| Formula | Symmetry | Method | Remark | Result | measured |
|---|---|---|---|---|---|
| PdPtSn4 | P4/mmm | r²SCAN | - | phonon-limited resistivity at room temperature along the most conductive direction (r2SCAN) 11.01 μΩ cm; resistivity ratio of the least conductive to the most conductive direction at the r2SCAN level 1.12; electrical resistivity due to phonon scattering at 77 K, calculated with Ziman's formula and the r2SCAN functional 2.46 μΩ cm; r2SCAN relative temperature coefficient of the electron-phonon resistivity, d(ln ρ)/dT, at room temperature 0.34 % per K; Drude scattering time τ at room temperature 11.6 fs; intraband plasma energy at the r2SCAN level 5.96 eV | - |
| K2Pd3O4 | R-3m | r²SCAN | - | E_f -0.9 eV atom⁻¹ | - |
| orthorhombic CsSnCl3 | Cmcm | r²SCAN+rVV10 | - | theoretical density 3.74 g/cm³; decomposition energy ΔEd (compound minus competing phases) 43 meV atom⁻¹; cohesion energy 3.32 eV atom⁻¹ | CsSnCl3 (monoclinic, P21/c): density 3.46 g/cm³ (single crystal, X-ray density) |
| B2 TmMg | Pm-3m | PBEsol, quasi-harmonic to first order | - | average linear thermal expansion coefficient at room temperature (PBEsol) 14.7 ×10⁻⁶ K⁻¹; average linear thermal expansion coefficient from 300 to 1000 K calculated with PBEsol 15.3 ×10⁻⁶ K⁻¹; Grüneisen γ (PBEsol, 300 K) 1.25; thermal pressure coefficient αK_T at room temperature (PBEsol) 1.99 MPa/K | - |
| triclinic PdSe6Br2 | P-1 | optB86b-vdW | - | theoretical density 5.21 g/cm³; decomposition energy ΔEd (compound minus competing phases) 26 meV atom⁻¹ | - |
| trigonal Na2Al2O(BO3)2 | P-3m1 | HSE06 | - | magnetic moment per atom 0.0 μB per atom | - |
| rhombohedral Cr2S3 | - | r²SCAN+rVV10 | the magnetic order is undecided | maximum magnetic moment on an individual atom 2.63 Bohr magnetons; saturation magnetisation μ_0M_s 0.00 T; magnetic energy difference ΔE = E_other − EFM (lowest-energy other order) -29 meV per magnetic atom | ordered moment 1.82 μB (β, for Cr, 4.2 K, Cr III site) |
| monoclinic K2In2SiS4 | P2_1 | r²SCAN | - | E_f -0.9 eV atom⁻¹ | - |
| olivine-type NaLuSiO4 | - | r²SCAN, Reuss's bound at 300 K | - | BR (300 K, r2SCAN) 107 GPa | - |
| Ge2BrCl7 | Pm | HSE06 | - | calculated energy band gap 4.3 eV | - |
| CdZn(SeCN)4 | I-4 | r²SCAN | - | cell volume per atom 22 Å3/atom | volume 21.24 Å³/atom (291 K, diffraction) |
| trigonal K2GeF6 | P-3m1 | r²SCAN | - | optical dielectric constant 2.06 | - |